hexagonal Gd₂O₃, -1.5% uniaxial strain along [1-100] by DFT-r2SCAN => volume 14.2 Å3/atom [expt.: unstrained Gd2O3 (Ia-3): volume = 15.70 Å³/atom (diffraction)]
Ti₅C₂N₃ (R3̄m) by MACE-MPA-0 (machine-learned potential) => lowest optical-branch frequency at the BZ center (negative for an imaginary mode) 132.0 cm^-1